With HSE06, we obtain for InGaBr2 (Pmma) a calculated least direct gap of 1.59 eV.

With r²SCAN+rVV10, we obtain for F4NaSeTa (Pm) a calculated least direct gap of 1.62 eV.

With HSE06, we obtain for RbNaAl2Te4 (I422) a calculated least direct gap of 2.37 eV.

Calculations on CNRbS (P4/nmm) with r²SCAN+rVV10 yield a calculated least direct gap of 4.54 eV.

Calculations on F2HgK2 (I4/mmm) with HSE06 yield a calculated least direct gap of 3.06 eV.

With HSE06, we obtain for CsN3OP2 (Ima2) a calculated least direct gap of 5.48 eV.

Calculations on BrClPd (P2_1/c) with HSE06 yield a calculated least direct gap of 2.40 eV.

Calculations on AsCdK (P4/nmm) with r²SCAN+rVV10 yield a calculated least direct gap of 0.67 eV.

Calculations on TlIO3 (R3m) with HSE06 yield a calculated least direct gap of 3.67 eV.

Calculations on KS4SiY (P2_1) with HSE06 yield a calculated least direct gap of 3.91 eV.

With HSE06, we obtain for BaCuO4RbZr (P4/nmm) a calculated least direct gap of 4.17 eV.

With HSE06, we obtain for Bi2BrLuO4 (P4/mmm) a calculated least direct gap of 2.78 eV.

Calculations on Cl2O5Sc2Sr3 (I4/mmm) with r²SCAN+rVV10 yield a calculated least direct gap of 4.86 eV.

With HSE06, we obtain for BiRhTh (Pnma) a calculated least direct gap of 0.63 eV.

Calculations on LiAlTe2 (P3m1) with HSE06 yield a calculated least direct gap of 1.05 eV.

With HSE06, we obtain for Bi4I2S (C2/m) a calculated least direct gap of 0.42 eV.

With r²SCAN+rVV10, we obtain for Cl6Ra2Sr (P-3m1) a calculated least direct gap of 5.73 eV.

With r2SCAN, we obtain for AlC2KN4 (I4/mcm) a calculated least direct gap of 4.11 eV.

With HSE06, we obtain for B4BaO7 (R-3) a calculated least direct gap of 6.18 eV.

With r²SCAN+rVV10, we obtain for CdInGaTe4 (I-4) a calculated least direct gap of 1.51 eV.

Calculations on Li5Al3Si2As2 (I-4m2) with HSE06 yield a calculated least direct gap of 0.98 eV and a density of 2.56 g/cm³.

With HSE06, we obtain for Al3GaN4 (P-3m1) a calculated least direct gap of 5.60 eV, a density of 4.96 g/cm³ and an energy above competing phases of 406 meV/atom. In the lab, Al0.75Ga0.25N (alloy, wurtzite, P63mc) shows a band gap of 5.25 eV (film, 300 K, deep-UV photoluminescence).

With HSE06, we obtain for Ga2InS3 (Cm) a calculated least direct gap of 2.66 eV, a density of 3.72 g/cm³ and an energy above competing phases of 12 meV/atom.

Calculations on CCa3Cu2N4 (P-4m2) with HSE06 yield a calculated least direct gap of 1.61 eV.